## FeCl2 (iron(II) chloride) (Pnnm)
r2SCAN+U results
average volume per atom: 21.2 Å3/atom
observed: FeCl2 (R-3m): volume = 21.91 Å³/atom (diffraction)

## KAgS (Cmcm)
hybrid DFT (HSE06) results
theoretical band gap Eg: 3.06 eV